{"formula": "AcW4Mo2N9", "sg": "Amm2", "xc": "r2SCAN", "density [g/cm³]": 10.72, "energy above competing phases [meV/atom]": -39, "cohesive energy [eV/atom]": 6.40, "states at Fermi level [per eV per atom]": 0.11}
{"formula": "1T'-WTe2", "sg": "P21/m", "xc": "HSE06", "computed band gap [eV]": 0.00, "measured": "WTe2 (Pmn21): band gap 0.07 eV (nanostructure, 1 layer, micro-focus laser ARPES at 30-40 K)"}
{"formula": "tetragonal HfLiSe₄Tm", "sg": "P4₁22, no. 91", "xc": "the Wannier-Mott model (on r2SCAN's masses and permittivity)", "remark": "by the Wannier-Mott model; 4f levels left out", "computed binding energy of the exciton that the optical gap counts [eV]": 0.07}
{"formula": "orthorhombic Ca₄S₂Si", "sg": "Cmcm, no. 63", "xc": "r2SCAN", "computed band gap [eV]": 0.00}
{"formula": "trigonal Be₂O₅SiSr", "sg": "P31c, no. 159", "xc": "HSE06", "computed least direct gap [eV]": 6.59, "computed band gap with spin-orbit coupling [eV]": 6.51}
{"formula": "monoclinic HfN₃V₂", "sg": "C2/m, no. 12", "xc": "r2SCAN", "density [g/cm³]": 8.81, "cohesive energy [eV/atom]": 6.51, "states at Fermi level [per eV per atom]": 0.193}
{"formula": "Sr8MgV3O16", "sg": "C2/m", "xc": "r2SCAN+U", "shear modulus [GPa]": 76, "Young's modulus [GPa]": 189}
{"formula": "tetragonal O₅Sc₂Sr₃Te", "sg": "P4/mmm, no. 123", "xc": "r2SCAN", "formation energy [eV per atom]": -3.22}
{"formula": "rhombohedral GaMg₂O₆Sb", "sg": "R3, no. 146", "xc": "HSE06", "computed least direct gap [eV]": 4.66, "computed band gap with spin-orbit coupling [eV]": 4.52}
{"formula": "orthorhombic BaGaN₃ThTi", "sg": "Cmcm, no. 63", "xc": "r2SCAN", "bulk modulus [GPa]": 90}
{"formula": "trigonal AgAuPt₄", "sg": "P3m1, no. 156", "case": "(0001) surface, terminated at a different atomic plane", "xc": "r2SCAN", "surface energy [J/m²]": 1.11}
{"formula": "orthorhombic LiN₂O₂PRa₂", "sg": "Cmc2₁, no. 36", "case": "(010) surface", "xc": "r2SCAN+rVV10", "semilocal ionisation energy [eV]": 1.55, "semilocal electron affinity [eV]": -1.52}
{"formula": "monoclinic Mo₃O₈", "sg": "C2/m, no. 12", "xc": "r2SCAN+U", "volume [Å³ per atom]": 15.7}
{"formula": "BeAl2C2", "sg": "P3m1", "xc": "GW (G0W0@r2SCAN)", "computed band gap [eV]": 2.30}
{"formula": "MgIn2AlSb3Te", "sg": "P1", "xc": "r2SCAN+rVV10", "net magnetic moment [μB per atom]": 0.00}
{"formula": "monoclinic O₁₂PtTi₅", "sg": "P2/c, no. 13", "xc": "r2SCAN+U", "bulk modulus [GPa]": 234}